Simulation summary

Calculations on the cesium calcium phosphide CsCaP (space group P4/nmm, no. 129) with SCAN0 yield a calculated energy gap of 3.18 eV.
With DFT-HSE06, we obtain for the potassium lithium arsenide KLi2As (space group R3m, no. 160) a calculated energy gap of 0.84 eV.
With rVV10, we obtain for CoSi2N2S2 (space group C2/m, no. 12) (under 2 GPa pressure) a calculated energy gap of 0.29 eV.
With DFT-HSE06, we obtain for RbLiGa2S4 (space group I-4) a calculated energy gap of 3.54 eV.
With HISS, we obtain for the nickel cadmium zinc oxide NiCd2Zn3O6 (space group R3, no. 146) (remark: doubtful) a calculated energy gap of 2.20 eV.
Calculations on the iridium gallium sulfide IrGaS (space group Pmn21, no. 31) with DFT-PBEsol yield a calculated energy gap of 0.58 eV.
Calculations on ordered PtS0.6SeTe0.4 (space group P3m1, no. 156) (under 8 GPa pressure) with BEEF-vdW yield a calculated energy gap of 0.00 eV.
With DFT-PBEsol, we obtain for ordered K1.5Na0.5Se2O5 (space group Pm, no. 6) (using the K3NaS4O10 cell parameters) a calculated energy gap of 1.83 eV.
Calculations on sodium disulfide (space group R3m, no. 160) (using the NaSe cell parameters) with evGW0@r²SCAN yield a calculated energy gap of 3.55 eV.
With HSE06+D3(BJ), we obtain for Sn2TaSe4Te2 (space group C2/m, no. 12) (biaxial ε_∥ = +1%, (001) plane) a calculated energy gap of 0.00 eV.
Measurements on SrS2 (C2/c) find a band gap of 2.47 eV (nanostructure, diffuse reflectance). With HSE12, we obtain for strontium disulfide (space group I4/mcm, no. 140) a calculated energy gap of 2.75 eV.
Calculations on Sr3Ga3Ge2SbO14 (space group P321, no. 150) (biaxial ε_∥ = -1.5%, (0001) plane) with DFT-PBEsol yield a calculated energy gap of 3.25 eV.
Calculations on copper germanium telluride (space group Imm2, no. 44) (-1.5% axial strain in the [001] direction) with DFT-HSE06 yield a calculated energy gap of 0.00 eV.
With DFT-HSE06, we obtain for Zr2Ta2Au intermetallic (space group I4/mmm, no. 139) a calculated energy gap of 0.00 eV.
In experiments on AgIO3 (Pca21), the band gap is 3.4 eV (approximate value). Calculations on silver iodate (space group R3m, no. 160) with DD-r²SCANH yield a calculated energy gap of 4.42 eV.
In experiments on unstrained Al2O3 (θ, C2/m), the band gap is 7.4 eV. Calculations on θ-aluminum oxide (+1.6% axial strain in the [100] direction) with DFT-HSE06 yield a calculated energy gap of 6.53 eV.